Simulation summary

crystal	symmetry	case	functional	remark	average volume per atom [Å³ per atom]	measured
rocksalt AgCl	-	-	PBE	-	22.1	volume 21.33 Å³/atom (diffraction)
tetragonal GaAl₂P₃	I4̄m2	-2% (100) biaxial strain	LDA	-	19.6	-
trigonal Al₃B₅P₈	P3m1	-	PBE+D3(BJ)	-	15.4	-
CuAu-ordered Ga₀.₅Al₀.₅N	P4̄m2	-	LDA	-	10.9	-
rhombohedral Ba₂LaSbO₆	R3̄	-	LDA	-	15.5	-
cubic BaTiO₃	Pm3̄m	+3% strain applied along the [111] axis	PET-OMAD-S (machine-learned potential)	-	12.8	unstrained BaTiO3 (Pm-3m): volume 12.87 Å³/atom (diffraction)
tetragonal ordered Sr₀.₅Ca₀.₅NbO₃	P4/mmm	-	PBE	-	13.2	-
trigonal AgSbI₄	P3m1	-	LDA	-	31.9	-
cubic VFeSi	F4̄3m	-	PBEsol	-	13.2	-
trigonal TiPbCSn	P3m1	pressure: 4 GPa	LDA	-	18.7	-
rhombohedral NaVO₂	R3̄m	+3% (001) biaxial strain	PBEsol	not the ground state	10.6	-
orthorhombic Ga₅AlAsSb₅	Pmm2	-	PBEsol	-	27.6	-
Pt2MnSe3	P-3m1	-	PBEsol	-	19.1	-
antiperovskite Mn₃PdN	-	-	PBEsol	not the ground state	11.5	volume 12.60 Å³/atom (diffraction)
tetragonal ordered PbHf₀.₅Ti₀.₅O₃	P4/mmm	pressure: 9 GPa	SevenNet-0 (machine-learned potential)	-	12.9	-
wurtzite CdS	P63mc	-	PBE	-	26.0	volume 25.12 Å³/atom (diffraction)
tetragonal ordered HgCl₀.₅I₀.₅	I4mm	-	PBEsol	-	31.1	-
tetragonal Cs₂InBiCl₆	P4/mmm	-	PBEsol	-	33.7	-
trigonal Ge₇C	P3m1	-	GFN1-xTB (tight binding)	-	21.5	-
geversite (PtSb₂)	-	-	r2SCAN	-	22.9	volume 22.28 Å³/atom (diffraction)
cubic HgAg₆Cl₈	Fm3̄m	-	PBEsol	-	21.6	-
tetragonal Ni₉Sn₂Sb	I4/mmm	+1.5% strain applied along the [100] axis	SevenNet-l3i5 (machine-learned potential)	-	13.0	-
rhombohedral ordered Sn₀.₃₇₅Ge₀.₀₆₂₅Si₀.₅₆₂₅	R3m	-1.5% strain applied along the [112̄0] axis	PBE	-	25.9	-
rhombohedral RuFeSi₄	R3̄m	-	PET-OMat-S (machine-learned potential)	-	14.1	-